Simulation summary

When tetragonal ZrO2 is calculated with B3LYP, the formation energy is -3.7 eV/atom. In the lab, ZrO2 (phase not stated) shows a formation enthalpy of -1097 kJ/mol (298 K). When Magnéli phase Ti4O7 is calculated with PBE0, the computed least direct gap is 2.32 eV. When La3CuO2S3 (Pnma, orthorhombic) (r2SCAN-optimized structure) is calculated with LC-ωPBE, the computed least direct gap is 6.54 eV. When CuHg(SeO3)2 (P21/c, monoclinic) is calculated with vdW-DF2 (remark: in its own antiferromagnetic order), the net magnetic moment is 0.0 μB/atom. We ran r2SCAN on C15 LuRh2 (Fd-3m) and found that its formation energy is -0.8 eV/atom. We ran B3LYP on CaC2 (I4/mmm, tetragonal) and found that its formation energy is -0.2 eV/atom. Experimentally, CaC2 (I4/mmm) has a formation enthalpy of -14.2 kcal/mol (298 K). We ran r2SCAN+rVV10 on NaCl and found that its volume is 22 Å³/atom. In the lab, it shows a volume of 22.19 Å³/atom (diffraction). When Cs3As (P63cm, hexagonal) is calculated with HSE06, the formation energy is -0.3 eV/atom. We ran PBE+D3 on rock-salt AgF (Fm-3m) and found that its formation energy is -0.9 eV/atom. As measured, AgF (Fm-3m) has a formation enthalpy of -48.5 kcal/mol (NaCl type, 298 K). When Bi2I4O13 (P212121, orthorhombic) is calculated with B3LYP, the formation energy is -0.5 eV/atom. When Heusler LiPd2Ge is calculated with r2SCAN0, the formation energy is -0.7 eV/atom. When LiCa3OsO6 (R-3c, rhombohedral) is calculated with B3LYP, the formation energy is -2.5 eV/atom. When K2Mo2O7 (P-1) is calculated with r2SCAN0, the volume is 16 Å³/atom. In experiments on it, the volume is 15.79 Å³/atom (diffraction). We ran r2SCANh on thio-LISICON Li4GeS4 and found that its lattice constant a is 14.045 Å, its lattice constant b is 7.732 Å and its lattice constant c is 6.162 Å. In experiments on it, a = 14.034, b = 7.755, c = 6.15 Å (diffraction, on the paper's own axes). We ran r2SCAN0 on RbTiO(PO4) (Pna21, orthorhombic) and found that its formation energy is -2.9 eV/atom. When Cs2ZnGe3S8 (P21/c, monoclinic) is calculated with r2SCAN (remark: it relaxed far from the starting structure), the volume is 29 Å³/atom. Experiment gives it a volume of 27.55 Å³/atom (293 K, diffraction).